Computed values

## WAsBr in P-6m2
optB86b-vdW results
enthalpy of formation: 0.03 eV atom⁻¹

## In3ScO6 in R3, under uniaxial strain of -1% in the [0001] direction
PBEsol results
elastic strain energy: 0.684 meV/atom
σ_uniaxial (tensile > 0): -1.537 GPa

## CoFe in Cmmm
PBEsol results
net magnetic moment μ: 2.17 μB per atom
observed: CoFe (CuZn type, Pm-3m): saturation moment per atom 2.35 μB (0 K, ordered state)

## cubic TaNaO3 in Pm-3m, pressure: 8 GPa
HSE06 results
calculated E_gap: 3.85 eV
observed: TaNaO3 (orthorhombic perovskite, Pnma) at ambient pressure: band gap 4.0 eV

## SnNiAg2 in Pm, +2.25% (001) biaxial strain, out-of-plane dimension fixed
PET-OMat-S (machine-learned potential) results
elastic strain energy: 9.596 meV/atom
direction-averaged in-plane stress σip (positive for tension): 3.691 GPa

## ordered In0.5Ga0.5P0.5As0.5 in R3m, +1.2% (0001) biaxial strain
LDA results
remark: without LO-TO splitting
top zone-centre optical mode: 319 cm⁻¹

## TiMoC2 in P-3m1
PBE results
DOS within ~0.2 eV of EF: 0.494 states/eV per atom
mean Fermi velocity ⟨vF⟩: 3.107 10⁵ m/s

## TiCuRbN2 in P-4m2, under uniaxial strain of -1.5% in the [100] direction
PBEsol results
average volume per atom: 16.3 Å³ per atom

## CrTiN2 in P4/mmm, -2.4% (110) biaxial strain
MACE-MPA-0 (machine-learned potential) results
average volume per atom: 8.6 Å³ per atom

## ReCrBa2O6 in Fm-3m
PBE results
remark: doubtful
DOS within ~0.2 eV of EF: 0.294 states/eV per atom
DOS spin polarization near EF: -99.13 %
max. atomic spin moment ms: 2.085 Bohr magnetons

## Fe2GeS4 in Fd-3m, +1.6% (001) biaxial strain
PBEsol results
theoretical density: 4.586 g/cm3
avg. NN distance rNN: 2.266 Å
min. S–1NN distance: 2.243 Å
distance from S to its farthest first-shell neighbor: 2.404 Å
ε⊥ (normal to the (001) plane): -1.522 %

## CuAuLi in Imma
LDA results
average volume per atom: 15.1 Å³ per atom

## ZrNbSiGe in Pmm2
LDA results
DOS within ~0.2 eV of EF: 0.480 states/eV per atom

## rock-salt HfC in Fm-3m
PBE results
DOS within ~0.2 eV of EF: 0.141 states/eV per atom
Voigt–Reuss–Hill shear modulus: 187.1 GPa
polycrystalline Young's modulus (Hill): 445.4 GPa
C11: 509.6 GPa
C12: 105.2 GPa
C44: 177.6 GPa
observed: shear modulus 195 GPa (B1 NaCl, 298 K), Young's modulus 410 GPa (ceramic), C11 500 GPa (B1 NaCl, 298 K), C12 114 GPa (B1 NaCl, 298 K), C44 180 GPa

## BiSbTe3, 2D form
PBE+D3 results
remark: doubtful
ionisation energy: 4.33 eV

## RuTaO4 in Cmmm
PBEsol results
average volume per atom: 11.1 Å³ per atom